Relaxed structures from a DFT study of W on Cd's site in CdSe (P63mc)

They can include metastable forms and reference structures, such as a clean host or a free molecule. Learned potentials proposed many of the starting structures, and made any amorphous part.

A periodic cell (Cd47Se48W, charge +1, atomic moments summing to 2.5 μB), relaxed in r2SCAN+rVV10:
96
Lattice="0 0 14.0861 12.9489 7.476 0 0 14.9521 0" pbc="T T T"
Cd 4.331 2.505 0.024
Cd 2.13 6.195 0.015
Cd 6.448 6.211 0.013
Cd 8.659 10.012 0.015
Cd 2.168 13.517 0.047
Cd 6.459 13.702 0.016
Cd 10.68 13.772 0.045
Cd 12.936 17.427 0.017
Cd 10.842 21.203 0.004
Se 0.009 2.533 2.374
Se 2.16 6.229 2.649
Se 10.804 6.242 2.638
Se 4.32 9.963 2.643
Se 8.637 9.983 2.649
Se 8.623 17.461 2.642
Se 4.305 2.497 2.652
Se 6.462 6.228 2.654
Se 2.146 13.693 2.663
Se 6.465 13.709 2.655
Se 10.756 13.724 2.67
Se 12.945 17.438 2.656
Cd 2.134 1.251 3.465
Cd 8.631 5 3.527
Cd 2.162 8.726 3.537
Cd 6.477 8.719 3.535
Cd 10.801 8.737 3.466
Cd 4.319 12.45 3.541
Cd 12.932 12.489 3.478
Cd 6.474 16.201 3.531
Cd 10.774 16.222 3.55
Cd 4.311 4.986 3.555
Cd 8.612 12.464 3.566
Cd 12.936 19.921 3.552
Se 2.131 1.26 6.115
Se 10.829 8.741 6.115
Se 12.946 12.438 6.124
Se 4.304 4.981 6.197
Se 8.645 4.997 6.173
Se 2.163 8.705 6.182
Se 6.492 8.724 6.179
Se 4.314 12.45 6.182
Se 8.637 12.451 6.205
Se 6.466 16.203 6.175
Se 10.785 16.192 6.191
Se 12.936 19.935 6.191
Cd 4.295 2.479 7.044
Cd 6.477 6.229 7.042
Cd 0.005 9.957 7.043
Cd 2.156 13.721 7.011
Cd 6.47 13.71 7.042
Cd 8.626 17.454 7.042
Cd 0.006 2.501 7.072
Cd 2.133 6.214 7.065
Cd 10.791 6.263 7.053
Cd 8.665 9.948 7.054
Cd 4.323 9.954 7.055
Cd 10.809 13.694 7.054
Se 0.023 2.503 9.722
Se 2.124 6.214 9.726
Se 6.468 6.222 9.691
Se 10.788 6.252 9.711
Se 4.322 9.947 9.702
Se 8.659 9.945 9.714
Se 0.005 9.952 9.69
Se 2.164 13.697 9.672
Se 6.47 13.705 9.689
Se 10.809 13.697 9.711
Se 4.309 17.428 9.701
Se 8.625 17.451 9.692
Cd 4.308 4.981 10.542
Cd 0.001 12.448 10.52
Cd 4.32 12.445 10.548
Cd 8.63 12.456 10.53
Cd 2.168 16.169 10.544
Cd 8.625 4.985 10.569
Cd 2.16 8.717 10.578
Cd 6.482 8.708 10.573
Cd 10.822 8.73 10.588
Cd 12.935 12.457 10.637
Cd 6.48 16.191 10.568
Cd 10.783 16.203 10.55
Se 4.282 4.969 13.195
Se 8.655 5.047 13.216
Se 2.14 8.679 13.226
Se 6.537 8.702 13.219
Se 4.34 12.405 13.197
Se 8.61 12.47 13.18
Se 6.46 16.201 13.217
Se 10.771 16.22 13.199
Se 12.939 19.911 13.173
Se 10.977 8.852 13.299
Se 12.835 12.336 13.343
Se 2.132 16.089 13.261
W 0.159 2.454 13.978
Cd 4.343 9.903 14.084
Cd 8.617 17.493 14.082

A periodic cell (Cd47Se48W, charge +3, atomic moments summing to 0.9 μB), relaxed in r2SCAN+rVV10:
96
Lattice="0 0 14.0861 12.9489 7.476 0 0 14.9521 0" pbc="T T T"
Cd 4.408 2.566 0.031
Cd 6.483 6.239 0.028
Cd 4.319 9.964 0.009
Cd 6.465 13.703 0.031
Cd 8.633 17.436 -0.001
Cd 12.939 17.427 0.029
Cd 2.282 6.285 0.058
Cd 8.541 10.039 0.077
Cd 2.135 13.582 0.059
Cd 10.676 13.741 0.053
Cd 10.802 21.037 0.051
Se 0.013 2.489 2.37
Se 4.334 2.512 2.643
Se 4.324 9.965 2.643
Se 8.641 17.438 2.634
Se 2.18 6.224 2.659
Se 6.486 6.232 2.656
Se 0.005 9.957 2.658
Se 8.643 9.982 2.68
Se 2.146 13.69 2.667
Se 6.474 13.704 2.659
Se 10.773 13.694 2.662
Se 10.808 21.159 2.653
Cd 0.004 5.096 3.541
Cd 2.17 8.744 3.55
Cd 10.719 8.654 3.539
Cd 6.505 16.188 3.545
Cd 10.79 16.212 3.55
Cd 8.62 19.914 3.547
Cd 4.35 4.998 3.569
Cd 6.463 8.714 3.554
Cd 0.001 12.421 3.576
Cd 4.339 12.439 3.554
Cd 8.609 12.474 3.581
Cd 2.304 16.129 3.564
Se 0.006 4.967 6.15
Se 2.157 1.248 6.165
Se 4.325 4.979 6.197
Se 2.167 8.714 6.179
Se 6.484 8.724 6.185
Se 10.808 8.72 6.151
Se 0.006 12.455 6.203
Se 4.316 12.456 6.185
Se 8.641 12.456 6.209
Se 6.474 16.198 6.176
Se 10.797 16.184 6.181
Se 8.645 19.932 6.177
Cd 0.002 2.489 7.01
Cd 2.168 6.229 7.033
Cd 6.491 6.231 7.039
Cd 0.006 9.953 7.041
Cd 8.638 9.962 7.046
Cd 2.166 13.693 7.049
Cd 6.474 13.707 7.043
Cd 8.64 17.438 7.039
Cd 10.795 21.173 7.046
Cd 4.323 9.962 7.053
Cd 10.797 13.704 7.053
Cd 4.333 17.444 7.051
Se 0.008 2.483 9.671
Se 2.171 6.234 9.696
Se 6.493 6.234 9.681
Se 0.008 9.951 9.682
Se 4.325 9.964 9.699
Se 8.644 9.956 9.711
Se 2.169 13.695 9.716
Se 6.476 13.703 9.685
Se 10.81 13.694 9.718
Se 4.329 17.44 9.717
Se 8.641 17.434 9.685
Se 10.795 21.172 9.707
Cd 0.029 4.977 10.45
Cd 2.168 16.189 10.429
Cd 4.344 4.998 10.511
Cd 2.167 8.733 10.549
Cd 10.798 8.707 10.459
Cd 0.003 12.428 10.517
Cd 8.624 12.462 10.517
Cd 6.5 16.183 10.547
Cd 10.796 16.203 10.541
Cd 8.626 19.917 10.536
Cd 6.47 8.713 10.554
Cd 4.34 12.445 10.557
Se 4.321 4.992 13.165
Se 8.63 4.999 13.191
Se 2.139 8.711 13.202
Se 6.5 8.72 13.206
Se -0.001 12.446 13.17
Se 4.307 12.475 13.208
Se 8.624 12.453 13.173
Se 6.457 16.183 13.2
Se 10.803 16.173 13.196
Se 1.959 1.342 13.333
Se 10.994 8.865 13.283
Se 12.919 12.213 13.292
W 0.004 2.488 14.075

A periodic cell (Cd23Se24W, charge +4), relaxed in HSE06:
48
Lattice="8.6326 0 -7.0431 -4.3163 7.476 -7.0431 4.3163 7.476 7.0431" pbc="T T T"
Cd 1.999 8.607 -10.516
Se 4.299 4.979 -7.94
Se 2.165 8.709 -7.934
Se 6.468 8.755 -7.938
W 8.627 2.49 -7.041
Cd 4.144 2.594 -6.956
Cd 2.159 6.23 -7
Cd 6.283 6.337 -7.003
Cd 4.306 9.973 -7.015
Cd 8.632 9.959 -6.997
Cd 0.174 10.082 -6.986
Cd 6.467 13.499 -6.998
Se 8.645 2.485 -4.705
Se 4.325 2.532 -4.354
Se 6.457 6.243 -4.422
Se 2.163 6.263 -4.364
Se 0.023 9.988 -4.407
Se 4.317 9.978 -4.398
Se 8.609 9.959 -4.361
Se 6.486 13.698 -4.417
Se -2.179 6.221 -4.344
Cd 0.028 4.968 -3.74
Cd 4.311 5.036 -3.52
Cd 8.6 5.174 -3.484
Cd -1.965 8.649 -3.475
Cd 2.185 8.748 -3.506
Cd 6.443 8.731 -3.513
Cd 0.056 12.449 -3.498
Cd 4.343 12.439 -3.504
Cd 8.606 12.434 -3.522
Se 4.319 4.996 -0.896
Se 8.601 4.976 -0.9
Se 2.12 8.705 -0.869
Se 6.495 8.688 -0.875
Se 0.002 12.447 -0.877
Se 4.334 12.483 -0.868
Se 1.899 1.387 -0.775
Se -0.003 4.692 -0.777
Se 11.029 8.866 -0.768
Cd 4.316 9.956 -0.081
Cd 6.469 6.228 0.046
Cd 2.332 6.315 0.099
Cd 2.156 13.492 0.099
Se 4.314 9.957 2.597
Se 2.188 6.192 2.698
Se 6.505 6.209 2.682
Cd 2.15 8.725 3.303
Cd 6.468 8.708 3.297

A periodic cell (Cd23Se24W, charge +3, net moment 1 μB), relaxed in HSE06:
48
Lattice="8.6326 0 -7.0431 -4.3163 7.476 -7.0431 4.3163 7.476 7.0431" pbc="T T T"
Cd 2.097 8.652 -10.56
Se 4.293 4.974 -7.93
Se 2.149 8.722 -7.948
Se 6.455 8.73 -7.936
W 8.625 2.489 -7.049
Cd 4.218 2.561 -6.957
Cd 2.149 6.237 -7.016
Cd 6.35 6.275 -7.02
Cd 8.623 9.948 -7.006
Cd 4.298 9.975 -7.019
Cd 6.474 13.562 -7.012
Se 8.644 2.489 -4.663
Se 6.466 6.24 -4.417
Se 2.158 6.251 -4.375
Se 0.018 9.984 -4.424
Se 4.322 9.979 -4.394
Se 8.633 9.951 -4.366
Se 6.482 13.697 -4.415
Se 4.326 2.513 -4.338
Se -2.163 6.215 -4.344
Cd 0.035 4.955 -3.646
Cd 4.315 5.026 -3.525
Cd 8.617 5.104 -3.518
Cd -2.006 8.67 -3.491
Cd 2.178 8.74 -3.519
Cd 6.462 8.73 -3.515
Cd 8.613 12.434 -3.522
Cd 0.036 12.45 -3.508
Cd 4.333 12.451 -3.502
Se 4.322 5.003 -0.892
Se 8.614 4.986 -0.907
Se 2.122 8.698 -0.878
Se 6.507 8.705 -0.872
Se -0.004 12.439 -0.877
Se 4.309 12.486 -0.864
Se -0.038 4.735 -0.796
Se 10.984 8.871 -0.808
Se 1.94 1.34 -0.75
Cd 4.317 9.959 -0.072
Cd 4.401 2.572 0.013
Cd 6.473 6.238 0.041
Cd 2.279 6.283 0.072
Cd 2.136 13.576 0.079
Se 4.319 9.96 2.598
Se 2.181 6.215 2.683
Se 6.493 6.227 2.683
Cd 2.174 8.732 3.416
Cd 6.462 8.723 3.387

A periodic cell (Cd23Se24W, charge +2, net moment 2 μB), relaxed in HSE06 with forces of up to 0.16 eV/Å left:
48
Lattice="8.6326 0 -7.0431 -4.3163 7.476 -7.0431 4.3163 7.476 7.0431" pbc="T T T"
Cd 2.114 8.681 -10.568
Se 4.292 4.981 -7.923
Se 2.152 8.731 -7.943
Se 6.464 8.72 -7.945
Cd 4.267 2.54 -6.982
Cd 2.144 6.241 -7.022
Cd 6.395 6.251 -7.037
Cd 8.632 9.943 -7.02
Cd 4.313 9.973 -7.019
Cd 6.49 13.631 -7.03
Se 8.636 2.493 -4.599
Se 4.309 2.501 -4.353
Se 2.148 6.24 -4.377
Se 6.464 6.237 -4.417
Se 0.014 9.976 -4.408
Se 4.32 9.975 -4.388
Se 8.635 9.955 -4.375
Se 6.48 13.702 -4.411
Se -2.159 6.218 -4.35
Cd 0.018 4.952 -3.588
Cd 4.311 5.01 -3.527
Cd 8.614 5.058 -3.527
Cd -2.085 8.702 -3.527
Cd 2.17 8.73 -3.513
Cd 6.468 8.726 -3.516
Cd 8.616 12.443 -3.52
Cd 0.028 12.451 -3.51
Cd 4.325 12.46 -3.512
Se 4.326 4.994 -0.886
Se 8.634 4.986 -0.901
Se 2.14 8.686 -0.87
Se 6.51 8.71 -0.873
Se 0.004 12.437 -0.872
Se 4.3 12.489 -0.869
Se 1.996 1.328 -0.801
Se 0.004 4.804 -0.81
Se 10.932 8.812 -0.809
Cd 4.321 9.963 -0.066
W -0.009 2.49 -0.013
Cd 4.367 2.545 0.016
Cd 6.48 6.232 0.025
Cd 2.234 6.241 0.062
Cd 2.135 13.629 0.064
Se 4.32 9.963 2.598
Se 2.174 6.226 2.689
Se 6.485 6.233 2.669
Cd 2.177 8.742 3.454
Cd 6.449 8.722 3.462

A periodic cell (Cd23Se24W, net moment 4 μB), relaxed in HSE06:
48
Lattice="8.6326 0 -7.0431 -4.3163 7.476 -7.0431 4.3163 7.476 7.0431" pbc="T T T"
Cd 4.32 4.999 -10.561
Se 2.176 8.719 -7.979
Se 6.465 8.723 -7.958
Se 4.301 4.983 -7.913
W 8.499 2.395 -7.145
Cd 6.469 6.228 -7.063
Cd 0.03 9.958 -7.055
Cd 6.461 13.658 -7.067
Cd 4.246 2.509 -7.007
Cd -2.148 6.228 -7.005
Cd 2.152 6.244 -7.034
Cd 4.313 9.953 -7.03
Cd 8.616 9.963 -7.049
Se 8.688 2.527 -4.61
Se 4.315 2.497 -4.365
Se -2.13 6.23 -4.354
Se 2.148 6.237 -4.378
Se 6.479 6.238 -4.412
Se 0.043 9.984 -4.405
Se 4.331 9.981 -4.388
Se 8.632 9.982 -4.398
Se 6.492 13.724 -4.42
Cd 6.539 1.286 -3.598
Cd 8.639 4.981 -3.55
Cd -2.136 8.756 -3.564
Cd 4.324 5.004 -3.519
Cd 2.18 8.728 -3.497
Cd 6.485 8.719 -3.515
Cd 0.038 12.465 -3.508
Cd 4.344 12.479 -3.51
Cd 2.168 1.246 -3.44
Cd 0.013 4.977 -3.442
Se 4.309 4.979 -0.871
Se 8.608 4.958 -0.902
Se 2.144 8.702 -0.852
Se 6.444 8.706 -0.87
Se 10.71 8.703 -0.878
Se 0.016 12.461 -0.864
Se 4.316 12.46 -0.864
Se 2.094 1.282 -0.77
Se -0.002 4.877 -0.763
Cd 2.157 6.209 0.035
Cd 6.464 6.215 0.016
Cd 4.3 9.966 0.012
Se 2.185 6.235 2.677
Se 6.5 6.253 2.667
Se 4.341 9.977 2.673
Cd 2.162 8.738 3.486

A periodic cell (Cd23Se24W, charge -2), relaxed in HSE06:
48
Lattice="8.6326 0 -7.0431 -4.3163 7.476 -7.0431 4.3163 7.476 7.0431" pbc="T T T"
Cd 6.416 8.796 -10.599
Cd 4.322 4.996 -10.539
Se 4.304 4.968 -7.896
Se 2.156 8.728 -7.946
Se 6.452 8.718 -7.95
Cd 6.483 6.221 -7.055
Cd -0.013 9.948 -7.052
Cd 4.337 2.47 -7.016
Cd -2.163 6.22 -7.008
Cd 2.145 6.236 -7.046
Cd 4.312 9.977 -7.017
Cd 8.606 9.954 -7.03
Se 8.609 2.486 -4.68
Se 4.315 2.5 -4.368
Se 2.156 6.239 -4.393
Se 6.489 6.231 -4.401
Se -2.153 6.259 -4.36
Se 0.004 9.977 -4.402
Se 4.321 9.969 -4.372
Se 8.648 9.976 -4.378
Se 6.487 13.711 -4.395
Cd 6.514 1.271 -3.556
Cd 2.153 1.249 -3.504
Cd 8.633 4.908 -3.544
Cd 0.001 4.994 -3.499
Cd 4.329 5.008 -3.512
Cd 2.152 8.727 -3.502
Cd 6.489 8.716 -3.511
Cd 0.011 12.461 -3.504
Cd 4.329 12.474 -3.512
Se 4.278 4.973 -0.862
Se 8.642 4.986 -0.889
Se 2.132 8.683 -0.858
Se 6.499 8.691 -0.863
Se 0.001 12.449 -0.86
Se 4.302 12.449 -0.868
Se 2.04 1.283 -0.836
Se 0 4.825 -0.835
Se 10.94 8.82 -0.82
W 0.031 2.487 -0.107
Cd 6.46 6.185 0.003
Cd 10.793 6.265 -0.01
Cd 4.316 9.938 -0.025
Cd 2.118 6.204 0.064
Se 4.333 9.987 2.624
Se 2.16 6.247 2.708
Se 6.481 6.235 2.656
Cd 2.187 8.753 3.558

A periodic cell (Cd23Se24W, charge -2, net moment 4 μB), relaxed in HSE06:
48
Lattice="8.6326 0 -7.0431 -4.3163 7.476 -7.0431 4.3163 7.476 7.0431" pbc="T T T"
Cd 4.323 5.003 -10.552
Cd 6.446 8.768 -10.556
Se 4.315 4.961 -7.909
Se 2.173 8.712 -7.92
Se 6.472 8.71 -7.91
Cd 2.153 6.22 -7.051
Cd 6.507 6.192 -7.075
Cd -2.169 6.262 -7.039
Cd 0.019 9.96 -7.04
Cd 4.318 9.966 -7.019
Cd 8.618 9.976 -7.036
Se 8.629 2.438 -4.551
Se 4.329 2.5 -4.383
Se 2.18 6.245 -4.405
Se 6.51 6.213 -4.419
Se -2.16 6.261 -4.392
Se 0 9.981 -4.388
Se 4.327 9.97 -4.373
Se 8.644 9.985 -4.387
Se 6.478 13.714 -4.399
Cd 2.168 1.267 -3.478
Cd 6.51 1.263 -3.525
Cd 8.645 4.897 -3.548
Cd 0.006 5.012 -3.54
Cd 4.341 4.999 -3.515
Cd 2.153 8.733 -3.504
Cd 6.495 8.705 -3.522
Cd 10.803 8.744 -3.479
Cd 4.328 12.473 -3.508
Se 0.014 4.902 -0.908
Se 4.285 4.978 -0.866
Se 8.621 4.967 -0.893
Se 2.134 8.706 -0.86
Se 6.45 8.686 -0.877
Se -0.014 12.477 -0.862
Se 4.299 12.452 -0.861
Se 2.146 1.3 -0.834
Se 10.798 8.768 -0.833
W 0.007 2.47 -0.091
Cd 2.112 6.204 0.033
Cd 6.457 6.19 0.011
Cd 10.762 6.257 -0.008
Cd 4.302 9.948 0.004
Cd 8.598 9.941 0.017
Se 2.152 6.243 2.679
Se 6.484 6.251 2.665
Se 4.326 9.98 2.651
Cd 4.326 4.998 3.535

A periodic cell (Cd23Se24W, charge -1, net moment 1 μB), relaxed in HSE06:
48
Lattice="8.6326 0 -7.0431 -4.3163 7.476 -7.0431 4.3163 7.476 7.0431" pbc="T T T"
Cd 4.314 4.982 -10.559
Cd 6.401 8.804 -10.642
Se 2.145 8.718 -7.963
Se 6.419 8.755 -7.988
Se 4.282 4.953 -7.912
Cd 2.136 6.225 -7.05
Cd 4.37 2.459 -7.014
Cd 6.39 6.279 -7.047
Cd 8.59 9.948 -7.043
Cd 0.005 9.954 -7.042
Cd 4.287 9.994 -7.038
Se 8.592 2.501 -4.736
Se 4.307 2.494 -4.362
Se 2.153 6.231 -4.395
Se 6.485 6.226 -4.401
Se -2.159 6.256 -4.36
Se 0.001 9.977 -4.4
Se 4.319 9.957 -4.392
Se 8.654 9.958 -4.388
Se 6.481 13.699 -4.414
Cd 6.52 1.259 -3.587
Cd 8.638 4.9 -3.575
Cd 0.002 4.989 -3.512
Cd 4.326 5.001 -3.516
Cd 2.156 8.719 -3.508
Cd 6.492 8.713 -3.515
Cd 0.018 12.466 -3.511
Cd 4.34 12.454 -3.516
Cd 10.802 8.737 -3.425
Se 4.269 4.967 -0.863
Se 8.64 5.003 -0.916
Se 2.125 8.685 -0.862
Se 6.517 8.693 -0.863
Se -0.027 12.442 -0.87
Se 4.316 12.407 -0.87
Se 2.123 1.171 -0.842
Se -0.061 4.964 -0.823
Se 11.017 8.862 -0.772
W 0.18 2.575 -0.189
Cd 6.461 6.19 -0.008
Cd 10.787 6.287 -0.025
Cd 4.326 9.909 -0.012
Cd 2.151 13.605 0.044
Cd 2.145 6.218 0.072
Se 2.158 6.245 2.705
Se 6.492 6.227 2.65
Se 4.309 9.976 2.652
Cd 6.462 8.722 3.509

A periodic cell (Cd23Se24W, charge -1, net moment 3 μB), relaxed in HSE06:
48
Lattice="8.6326 0 -7.0431 -4.3163 7.476 -7.0431 4.3163 7.476 7.0431" pbc="T T T"
Se 2.172 8.714 -7.97
Se 6.43 8.75 -7.991
Se 4.285 4.95 -7.919
Cd 2.137 6.228 -7.057
Cd 6.396 6.27 -7.068
Cd 0.013 9.954 -7.063
Cd 8.595 9.938 -7.037
Cd 4.295 9.983 -7.03
Se 8.613 2.506 -4.672
Se 4.314 2.504 -4.38
Se -2.158 6.234 -4.379
Se 2.151 6.239 -4.404
Se 6.468 6.239 -4.423
Se 0.003 9.975 -4.415
Se 4.319 9.963 -4.39
Se 8.654 9.952 -4.379
Se 6.477 13.697 -4.417
Cd 6.502 1.253 -3.583
Cd 8.623 4.952 -3.586
Cd -2.2 8.768 -3.603
Cd 0.009 4.999 -3.494
Cd 4.317 5.005 -3.518
Cd 2.151 8.725 -3.506
Cd 6.485 8.72 -3.506
Cd 0.017 12.458 -3.511
Cd 4.33 12.457 -3.511
Cd 8.628 12.453 -3.519
Cd 10.803 8.738 -3.42
Se 2.179 1.177 -0.854
Se 4.278 4.971 -0.871
Se 8.618 4.975 -0.933
Se 2.138 8.711 -0.861
Se 6.49 8.69 -0.861
Se -0.033 12.434 -0.866
Se 4.313 12.415 -0.867
Se -0.028 5.021 -0.818
Se 10.931 8.796 -0.755
W 0.187 2.584 -0.144
Cd 6.457 6.188 -0.011
Cd 10.763 6.249 -0.029
Cd 4.321 9.921 0.013
Cd 8.658 9.936 0.017
Cd 2.142 13.618 0.022
Cd 2.157 6.232 0.062
Se 6.486 6.223 2.643
Se 2.167 6.255 2.704
Se 4.317 9.974 2.679
Cd 6.482 8.714 3.518

A periodic cell (Cd23Se24W), relaxed in HSE06:
48
Lattice="8.6326 0 -7.0431 -4.3163 7.476 -7.0431 4.3163 7.476 7.0431" pbc="T T T"
Cd 6.442 8.743 -10.61
Se 6.462 8.706 -7.953
Se 4.29 4.973 -7.931
Se 2.153 8.728 -7.943
Cd 6.457 6.209 -7.077
Cd 4.345 2.481 -7.029
Cd 2.144 6.237 -7.046
Cd -2.176 6.25 -7.021
Cd 4.316 9.965 -7.037
Se 8.629 2.511 -4.595
Se 4.316 2.489 -4.381
Se -2.144 6.228 -4.377
Se 2.154 6.23 -4.399
Se 6.471 6.237 -4.425
Se 0.002 9.968 -4.408
Se 4.318 9.978 -4.392
Se 8.641 9.966 -4.408
Se 6.484 13.719 -4.425
Cd 6.514 1.267 -3.554
Cd 8.63 4.985 -3.562
Cd 2.147 1.257 -3.503
Cd 0.013 4.962 -3.504
Cd 4.319 4.99 -3.529
Cd 2.156 8.719 -3.526
Cd 6.482 8.722 -3.534
Cd 0.02 12.452 -3.524
Cd 4.331 12.481 -3.532
Cd 8.628 12.464 -3.535
Se 4.321 4.978 -0.882
Se 8.64 4.98 -0.909
Se 2.151 8.68 -0.88
Se 6.5 8.714 -0.888
Se 0.01 12.445 -0.879
Se 4.289 12.48 -0.886
Se 2.014 1.32 -0.826
Se -0.006 4.83 -0.832
Se 10.915 8.794 -0.85
W -0.013 2.494 -0.051
Cd 4.32 9.96 -0.056
Cd 4.295 2.479 -0.016
Cd 2.153 6.187 0.015
Cd 6.476 6.221 -0.004
Cd 10.801 6.241 -0.035
Cd -0.005 9.946 -0.016
Se 6.481 6.243 2.644
Se 4.33 9.973 2.595
Se 2.174 6.242 2.662
Cd 2.183 8.75 3.508

A periodic cell (Cd23Se24W, net moment 4 μB), relaxed in HSE06:
48
Lattice="8.6326 0 -7.0431 -4.3163 7.476 -7.0431 4.3163 7.476 7.0431" pbc="T T T"
Cd 4.315 4.997 -10.578
Se 2.166 8.723 -7.981
Se 4.292 4.974 -7.928
Se 6.454 8.729 -7.948
W 8.581 2.448 -7.111
Cd 6.429 6.243 -7.061
Cd -0.002 9.945 -7.062
Cd 2.145 6.238 -7.049
Cd 4.303 9.969 -7.042
Se 8.724 2.559 -4.565
Se 4.321 2.487 -4.39
Se -2.142 6.233 -4.376
Se 2.142 6.225 -4.393
Se 6.472 6.234 -4.412
Se 0.027 9.974 -4.418
Se 4.323 9.981 -4.398
Se 8.629 9.983 -4.419
Se 6.494 13.74 -4.435
Cd 6.551 1.297 -3.597
Cd 2.159 1.244 -3.477
Cd -0.002 4.973 -3.469
Cd 4.32 4.99 -3.533
Cd 8.643 5.009 -3.534
Cd -2.141 8.745 -3.549
Cd 2.169 8.721 -3.523
Cd 6.483 8.722 -3.531
Cd 0.025 12.458 -3.527
Cd 4.341 12.485 -3.539
Se 4.297 4.965 -0.884
Se 8.621 4.985 -0.889
Se 2.15 8.692 -0.874
Se 6.476 8.708 -0.884
Se 10.795 8.744 -0.936
Se 4.319 12.449 -0.891
Se 0.004 12.451 -0.882
Se 2.09 1.23 -0.797
Se -0.057 4.905 -0.787
Cd 2.137 6.194 0.009
Cd 6.456 6.217 -0.005
Cd 10.794 6.232 -0.043
Cd -0.01 9.952 -0.021
Cd 4.316 9.954 -0.023
Cd 8.627 9.965 0.003
Cd 2.163 13.665 0.02
Se 2.183 6.234 2.646
Se 6.486 6.247 2.646
Se 4.341 9.98 2.64
Cd 2.164 8.736 3.454

A periodic cell (Cd23Se24W, net moment 2 μB), relaxed in HSE06:
48
Lattice="8.6326 0 -7.0431 -4.3163 7.476 -7.0431 4.3163 7.476 7.0431" pbc="T T T"
Cd 4.31 4.981 -10.556
Cd 6.42 8.761 -10.63
Se 6.436 8.739 -7.976
Se 4.297 4.966 -7.91
Se 2.155 8.724 -7.942
Cd -0.005 9.952 -7.051
Cd 4.362 2.475 -7.002
Cd 2.152 6.234 -7.032
Cd 6.422 6.262 -7.049
Cd 8.606 9.939 -7.033
Cd 4.301 9.988 -7.028
Se 8.594 2.545 -4.647
Se 4.32 2.493 -4.353
Se -2.154 6.234 -4.364
Se 2.145 6.23 -4.382
Se 6.461 6.246 -4.402
Se -0.006 9.969 -4.405
Se 4.311 9.97 -4.384
Se 8.647 9.957 -4.378
Se 6.485 13.709 -4.415
Cd 6.517 1.251 -3.553
Cd 0.005 4.982 -3.474
Cd 4.314 4.999 -3.51
Cd 8.621 4.984 -3.544
Cd 2.147 8.719 -3.512
Cd 6.475 8.726 -3.501
Cd 0.015 12.449 -3.509
Cd 4.335 12.469 -3.519
Se 4.283 4.972 -0.859
Se 8.633 5.005 -0.894
Se 2.135 8.685 -0.862
Se 6.511 8.707 -0.856
Se -0.005 12.433 -0.865
Se 4.32 12.444 -0.875
Se 2.076 1.223 -0.843
Se -0.034 4.874 -0.792
Se 10.973 8.824 -0.795
W 0.095 2.499 -0.092
Cd 6.453 6.21 0.007
Cd 10.802 6.245 -0.02
Cd 4.321 9.939 -0.029
Cd 2.157 13.633 0.038
Cd 2.151 6.216 0.068
Se 4.325 9.988 2.633
Se 6.479 6.228 2.658
Se 2.17 6.251 2.702
Cd 6.465 8.722 3.501
Cd 2.192 8.75 3.56

A periodic cell (Cd23Se24W, net moment 4 μB), relaxed in HSE06:
48
Lattice="8.6326 0 -7.0431 -4.3163 7.476 -7.0431 4.3163 7.476 7.0431" pbc="T T T"
Cd 4.318 4.979 -10.56
Se 6.447 8.733 -7.978
Se 4.309 4.961 -7.914
Se 2.174 8.709 -7.949
Cd 6.448 6.245 -7.063
Cd 6.456 13.681 -7.06
Cd 4.328 2.475 -7.018
Cd 2.154 6.222 -7.041
Cd 8.605 9.939 -7.033
Cd 4.309 9.967 -7.028
Se 8.589 2.527 -4.597
Se 4.315 2.507 -4.375
Se -2.148 6.232 -4.373
Se 2.147 6.239 -4.39
Se 6.463 6.25 -4.414
Se -0.004 9.971 -4.418
Se 4.317 9.974 -4.385
Se 8.65 9.956 -4.377
Se 6.484 13.703 -4.408
Cd 6.49 1.251 -3.557
Cd 8.62 4.989 -3.559
Cd -2.203 8.762 -3.595
Cd 0.01 4.997 -3.458
Cd 4.316 5.006 -3.515
Cd 2.15 8.729 -3.512
Cd 6.479 8.729 -3.502
Cd 0.011 12.45 -3.508
Cd 4.33 12.471 -3.513
Cd 10.808 8.736 -3.449
Se 2.154 1.224 -0.859
Se 4.298 4.98 -0.869
Se 8.613 4.966 -0.908
Se 2.149 8.723 -0.864
Se 6.477 8.709 -0.855
Se -0.011 12.436 -0.862
Se 4.315 12.447 -0.867
Se 0.015 4.96 -0.784
Se 10.858 8.736 -0.775
W 0.074 2.496 -0.082
Cd 4.329 2.482 -0.025
Cd 6.462 6.207 0.001
Cd 4.314 9.955 0.009
Cd 2.147 13.663 0.021
Cd 2.172 6.244 0.05
Se 6.478 6.227 2.652
Se 2.171 6.251 2.693
Se 4.318 9.984 2.679
Cd 6.481 8.718 3.515

A periodic cell (Cd23Se24W, charge +1, net moment 1 μB), relaxed in HSE06:
48
Lattice="8.6326 0 -7.0431 -4.3163 7.476 -7.0431 4.3163 7.476 7.0431" pbc="T T T"
Cd 2.17 8.707 -10.574
Se 6.453 8.713 -7.953
Se 4.293 4.972 -7.918
Se 2.148 8.731 -7.932
Cd 6.435 6.227 -7.055
Cd 4.323 2.502 -6.991
Cd 2.149 6.242 -7.024
Cd 8.618 9.941 -7.028
Cd 4.309 9.975 -7.026
Cd 6.484 13.68 -7.044
Se 8.612 2.51 -4.599
Se -2.146 6.219 -4.351
Se 2.147 6.232 -4.381
Se 6.472 6.236 -4.417
Se 0.001 9.973 -4.41
Se 4.315 9.975 -4.387
Se 8.637 9.955 -4.381
Se 6.48 13.706 -4.412
Se 4.314 2.49 -4.347
Cd -2.147 8.726 -3.551
Cd 0.023 4.952 -3.515
Cd 4.317 5.001 -3.525
Cd 8.629 5.016 -3.54
Cd 2.158 8.723 -3.52
Cd 6.47 8.721 -3.515
Cd 0.021 12.449 -3.508
Cd 4.328 12.466 -3.513
Cd 8.621 12.451 -3.519
Se 4.325 4.994 -0.881
Se 8.635 4.993 -0.898
Se 2.134 8.683 -0.873
Se 6.511 8.717 -0.871
Se 0.001 12.44 -0.866
Se 4.297 12.486 -0.869
Se 2.02 1.311 -0.807
Se -0.001 4.814 -0.801
Se 10.935 8.808 -0.817
Cd 4.317 9.96 -0.061
W 0.013 2.482 -0.031
Cd 4.323 2.516 -0.005
Cd 2.197 6.219 0.047
Cd 6.476 6.235 0.025
Cd 2.136 13.676 0.05
Se 4.316 9.971 2.596
Se 2.176 6.237 2.682
Se 6.481 6.24 2.672
Cd 2.18 8.745 3.508
Cd 6.449 8.735 3.5
